rVV10 run on Ge2Bi2Te5 in R3m finished: volume per atom = 33 Å^3/atom
optPBE-vdW run on Hg3ZnSe3Te in Pm finished: volume per atom = 31 Å^3/atom
HSE06 run on NiAgO2 in P2/m finished: volume per atom = 11 Å^3/atom; vs measured: NiAgO2 (R-3m): volume = 11.45 Å³/atom (diffraction)
r2SCAN+rVV10 run on Zr2SSeTe2 in P3m1 finished: volume per atom = 28 Å^3/atom